Calculations on tetragonal ordered Sn3PbTe0.5Se3.5 in I4/mmm with TASK (remark: doubtful: the gap is so narrow that the bands may be crossed or inverted) yield a computed E_g of 0.1 eV.
Calculations on ZrCd2Sb in I-4m2 with LDA yield an electronic DOS in a window of about ±0.2 eV centered on the Fermi energy of 0.504 states/eV per atom and a mean magnitude of the group velocity on the Fermi surface of 4.281 10⁵ m/s.
With r2SCAN, we obtain for tetragonal Sc4Au3Cu in P4/mmm (+0.75% equibiaxial strain in (001)) an average volume per atom of 19 Å³ per atom.
Calculations on orthorhombic Ba3RuO5 in Immm with r2SCAN yield an electronic DOS in a window of about ±0.2 eV centered on the Fermi energy of 0.220 states/eV per atom, a spin polarization near the Fermi level of -94.91 % and a maximum local spin moment of 1.426 Bohr magnetons.
Calculations on hexagonal Na3Sr3Sb2Bi in P-62m with PBEsol (remark: without LO-TO splitting) yield an ω_max(Γ) of 196 cm⁻¹.
Calculations on cubic NbCoNiAl in F-43m with LDA yield a magnetization M of 0.0 μ_B/atom.
Calculations on cubic Sr2SnPtO6 in Fm-3m with HSE06 (remark: doubtful: it includes the strain energy of another functional's geometry) yield a ΔE_f of -1.9 eV atom⁻¹.
Calculations on orthorhombic Pd2CuPb in Pmmn with PBEsol yield an electronic DOS in a window of about ±0.4 eV centered on the Fermi energy of 0.392 states/eV per atom.
Calculations on cubic Sr3PbO4 in Pm-3m with HSE03 yield a computed E_g^dir of 2.034 eV and a directional harmonic mean hole mass ⟨1/m_h*⟩⁻¹ of 0.177 m_0.
Calculations on LaCu4Sn2 in I4/mcm with PBEsol+D3 (remark: doubtful: it includes the strain energy of another functional's geometry) yield a ΔE_f of -0.3 eV atom⁻¹.
Calculations on tetragonal ScHfSb in P4/nmm with PBEsol yield an electronic DOS in a window of about ±0.2 eV centered on the Fermi energy of 0.838 states/eV per atom, a VRH shear modulus G of 38.69 GPa, an E_Hill of 102.4 GPa, an elastic stiffness constant C11 of 119.3 GPa, an elastic stiffness constant C12 of 83.64 GPa and an elastic stiffness constant C13 of 71.79 GPa.
Calculations on orthorhombic Si2N2O (disilicon dinitride oxide) in Cmc2_1 with evGW@r2SCAN yield a computed E_g of 7.8 eV.
Calculations on cubic Y4C3 in I-43d with PBEsol yield an electron effective mass of 0.12 m_0.
With HSE06, we obtain for orthorhombic ordered SnS0.2Te0.8 in Imm2 (external pressure of 4 GPa) a computed E_g of 0.0 eV.
In the lab, Co (Fm-3m) shows a Young's modulus of 199.7 GPa (β (fcc), 298 K) and a C11 of 225 GPa (298 K). In the lab, Co (P63/mmc) shows a shear modulus of 77.47 GPa (averaged experimental value referred to 0 K). Calculations on beta-cobalt with LDA yield an electronic DOS in a window of about ±0.2 eV centered on the Fermi energy of 1.203 states/eV per atom, a mean magnitude of the group velocity on the Fermi surface of 3.586 10⁵ m/s, a spin polarization near the Fermi level of -61.16 %, a VRH shear modulus G of 125.7 GPa, an E_Hill of 324.9 GPa and an elastic stiffness constant C11 of 357.2 GPa.
In experiments on HgCl2 (Pnma), the formation enthalpy is -230.1 kJ/mol (orthorhombic, 298 K). Calculations on orthorhombic HgCl2 (mercuric chloride) in Pnma with PET-MAD-S 1.6 (machine-learned potential) (remark: doubtful: it includes the strain energy of another functional's geometry) yield a ΔE_f of -0.8 eV atom⁻¹.
Calculations on monoclinic RuRhCo4 in C2/m with SevenNet-l3i5 (machine-learned potential) yield an average volume per atom of 13 Å³ per atom.
Calculations on hexagonal LiAgSi2 in P-6m2 with optPBE-vdW yield an elastic stiffness constant C44 of -4.17 GPa.
With PBEsol, we obtain for Nb2Rh2TlSb in I-42d an electron effective mass of 0.26 m_0.
With MACE-MPA-0 (machine-learned potential), we obtain for hexagonal Hf3RhFe2Al3 in P-62m a lowest Γ-point phonon frequency excluding acoustic modes (imaginary reported as negative) of 67.50 cm⁻¹.
With BEEF-vdW, we obtain for monoclinic TaV3B4 in Pm an electronic DOS in a window of about ±0.4 eV centered on the Fermi energy of 0.321 states/eV per atom.
With PET-OMat-S (machine-learned potential), we obtain for monoclinic ordered InSn0.5Ge0.5Te2 in P2/m a VRH shear modulus G of 18.69 GPa, an E_Hill of 48.87 GPa, a Poisson's ratio (Hill) of 0.307, a polycrystalline longitudinal elastic wave velocity v_l of 3.255 km/s, an aggregate shear-wave velocity V_S of 1.717 km/s and a Debye temperature (elastic) of 182.9 K.
Calculations on trigonal NbMo3Se6Te2 in P3m1 ((0001) plane strained biaxially by +1.6%, remaining dimensions unchanged) with rev-vdW-DF2 yield a ΔE vs. the undeformed cell of 6.238 meV/atom and an avg. in-plane stress (+ = tension) of 2.896 GPa.
With DD-RSH-CAM, we obtain for monoclinic Sr2HfPtO6 in C2/m (external pressure of 10 GPa) a computed E_g of 4.7 eV.